DFT results

Crystal; Space group; System; experiment; Method; Volume [Å³/atom]
Cu₄MnSeTe₃; Cm; -; -; PBEsol; 21.4
C₃₄H₂₄S₂; C2/c; -; volume 10.10 Å³/atom (93 K, diffraction); r²SCAN+D4; 9.8
GdSb₂Y; R3̄m; -; -; PET-OMat-S (machine-learned potential); 30.4
CdMgNSc; P2₁/m; Pm order with 56% unlike pairs; -; PBEsol; 17.3
TiNbRu2Co2; Imm2; +0.75% biaxial strain in the (010) plane; -; r2SCAN; 13.8
ordered In₀.₈₇₅Ga₀.₁₂₅Se₀.₆₂₅S₀.₃₇₅; P3m1; at 3 GPa; -; HSE06+D3; 25.7
MoSe₈TaTi₂; Cm; -; -; r²SCAN+rVV10; 22.0
KNbO₆Sc₂; R3; -; -; LDA; 12.2
Au₂In₃PdPt₆; P3m1; -; -; PBEsol; 16.5
C28H24N2O4S4; P-1; -; volume 10.78 Å³/atom (296 K, diffraction); r²SCAN+D3(BJ); 10.1
AuCu3-type Al₃Pu; -; -; -; PET-OMat-S (machine-learned potential); 19.3
Ag3InP2O8; C2/m; +3% biaxial strain in the (001) plane; -; PBEsol; 12.8
Al₂InN₂Sb; P3m1; -; -; PBEsol; 16.9
Cl₆IrLiRb; P3̄1c; -; -; PET-OMat-S (machine-learned potential); 29.4
MoNb₁₀; C2/m; -; -; r2SCAN; 17.8
AsNaSn; R3̄m; -; -; r²SCAN+rVV10; 25.3
C₂₀H₁₄N₂; P1̄; at 1 GPa; C20H14N2 (P-1) at ambient pressure: volume 9.23 Å³/atom (293 K, diffraction); r²SCAN+D3(BJ)-ATM; 8.4
BaCd₃Mg₂; P4/mmm; -; -; PET-OMat-S (machine-learned potential); 26.6
CPb₂Sn; Ama2; -; -; PBEsol; 25.1
C₈H₉NTe; P1̄; -; -; r²SCAN+D3(BJ); 10.8
C6H12Se2; P-1; at 1 GPa; -; rVV10; 9.6
Co₆NbSi₄; P6̄m2; -; -; PET-OMat-S (machine-learned potential); 11.7
ordered Sc₄Sn₀.₅Ge₁.₅N; Amm2; -; -; PBEsol; 18.3
ordered Cd₀.₄Hg₀.₆Se₀.₄Te₀.₂S₀.₄; Pm; at 1.5 GPa; -; PBEsol; 27.6